Simulation summary

DFT (PBEsol) run on Nb₃V₂CN₄ (space group Amm2), (010)-plane biaxial strain: +1.5% finished: mean atomic volume = 10.1 Å³/atom
DFT (PBEsol) run on WCrO₄ (space group P4̄2₁m), (110)-plane biaxial strain: +1.5% finished: mean atomic volume = 10.4 Å³/atom
SevenNet-l3i5 (machine-learned potential) run on rocksalt lanthanum monosulphide finished: mean atomic volume = 25.4 Å³/atom [experiment: volume 25.08 Å³/atom (diffraction)]
DFT (PBE) run on Fe2Pt2Ni3 (space group I4/mmm) finished: mean atomic volume = 12.7 Å³/atom
DFT (PBEsol) run on AgPd₂AuIn₂ (space group P3m1) finished: mean atomic volume = 17.1 Å³/atom
CHGNet 0.3.0 (machine-learned potential) run on cassiterite (tin(IV) oxide) finished: mean atomic volume = 12.6 Å³/atom [experiment: volume 11.91 Å³/atom (diffraction)]
DFT (PBE) run on hafnium(IV) oxide (HfO₂) (space group P4₂/nmc) finished: mean atomic volume = 11.1 Å³/atom [experiment: HfO2 (P21/c): volume 11.53 Å³/atom (diffraction)]
DFT-LDA run on GaAl (space group Cmmm) finished: mean atomic volume = 16.7 Å³/atom
SevenNet-l3i5+D3(BJ) (machine-learned potential) run on Si2N2O (space group Cmc21) finished: mean atomic volume = 11.9 Å³/atom [experiment: volume 11.76 Å³/atom (diffraction)]
DFT (PBE) run on BaCd₂P₂ (space group P3̄m1), (112̄0)-plane biaxial strain: -0.5% finished: mean atomic volume = 25.9 Å³/atom
DFT-LDA run on zincblende mercury(II) selenide, (111)-plane biaxial strain: +2.4% finished: mean atomic volume = 28.9 Å³/atom [experiment: unstrained HgSe (F-43m): volume 28.15 Å³/atom (diffraction)]
DFT (PBEsol) run on Zn₃SeTe₂ (space group I4̄m2), +1.2% uniaxial deformation along [001] finished: mean atomic volume = 26.1 Å³/atom
DFT (PBEsol) run on zincblende cadmium monosulfide finished: mean atomic volume = 24.8 Å³/atom [experiment: volume 24.81 Å³/atom (diffraction)]
MACE-MPA-0 (machine-learned potential) run on GaAl2N3 (space group Cm), Cm order with 44% unlike pairs finished: mean atomic volume = 11.0 Å³/atom
DFT-LDA run on HgGaS₂ (space group P6̄m2) finished: mean atomic volume = 23.8 Å³/atom
AM05 run on K₂InBiI₆ (space group Fm3̄m), P = 3 GPa finished: mean atomic volume = 42.3 Å³/atom